NbFeSb in P63mc, no spin | r2SCAN | ΔHf 0.0 eV per atom
double perovskite Ba2CaO6W in Fm-3m | PBE0 | theoretical energy gap 5.1 eV [lab value: Ba2CaO6W (I4/m): band gap = 3.6 eV (powder, diffuse reflectance)]
GdOPZn in R-3m | r2SCAN | maximum magnetic moment on an individual atom 6.85 Bohr magnetons | saturation magnetization 0.00 T | energy gain of the FM state over the most stable alternative spin configuration -5 meV per magnetic atom
Mn4PN5 in C222 | r2SCAN | V/N 11 A^3/atom
Co3FeSi2Ti2 in Pn-3m | r2SCAN | net magnetic moment μ 0.4 μB per atom
Fe3Te in Pmmn | r²SCAN+rVV10 (remark: the magnetic order is undecided) | net magnetic moment μ 2.0 μB per atom
Be3N2 in P6_3/mmc | r2SCAN | shear modulus μ 189.1 GPa | modulus of elasticity in tension 442 GPa
LiLuSi in P-62m, spin polarisation off | r2SCAN | volumetric mass density 6.23 g/cm^3 | energy of cohesion 4.15 eV per atom | N(EF) 0.07 per eV per atom
KCuS in Pnma | r2SCAN | ΔHf -0.9 eV per atom
HgCrO4 in Cmcm | r²SCAN+rVV10 | volumetric mass density 6.02 g/cm^3 | decomposition energy ΔEd (compound minus competing phases) 11 meV/atom | energy of cohesion 3.99 eV per atom [lab value: HgCrO4 (monoclinic): density = 6.06 g/cm³ (298 K)]
AlCaOP in P4/nmm | HSE06 | theoretical energy gap 0.0 eV
BiHgO3 in R3 | HSE06 | theoretical minimum direct energy gap 2.13 eV
N6TaTh2V in P2_1/c | r2SCAN | ΔHf -1.6 eV per atom
CsSbP2S6 in P21 | r²SCAN+rVV10 | volumetric mass density 3.17 g/cm^3 | decomposition energy ΔEd (compound minus competing phases) -30 meV/atom | energy of cohesion 3.51 eV per atom
antifluorite K2PtCl6 in Fm-3m | HSE06 | theoretical minimum direct energy gap 3.16 eV
AsHfOs in P-62m | r2SCAN | net magnetic moment μ 0.0 μB per atom
AcCuS2 in Pnma | HSE06 | theoretical minimum direct energy gap 1.52 eV
GeF2 in Pnma | HSE06 | theoretical energy gap 5.7 eV
Ba2Cu3LaO6 in P4/mmm | r2SCAN | volumetric mass density 6.36 g/cm^3 | decomposition energy ΔEd (compound minus competing phases) -19 meV/atom | energy of cohesion 5.16 eV per atom | N(EF) 0.14 per eV per atom
AlBaGaSe4 in I-4 | HSE06 | theoretical energy gap 3.7 eV
Zn2ScF7 in I4/mmm | r2SCAN | ΔHf -3.1 eV per atom
cubic KO3Ta | r²SCANh | V/N 13 A^3/atom [lab value: volume = 12.69 Å³/atom (298 K, diffraction)]
ordered CuGa0.5Al0.5Se2 in I-42m | HSE06 | theoretical energy gap 1.4 eV [lab value: CuGa0.5Al0.5Se2 (alloy): band gap = 2.21 eV (single crystal, 10 K, from A exciton series, wavelength-modulated reflectivity)]
LaScS3 in Pnma | PBE | theoretical minimum direct energy gap 1.68 eV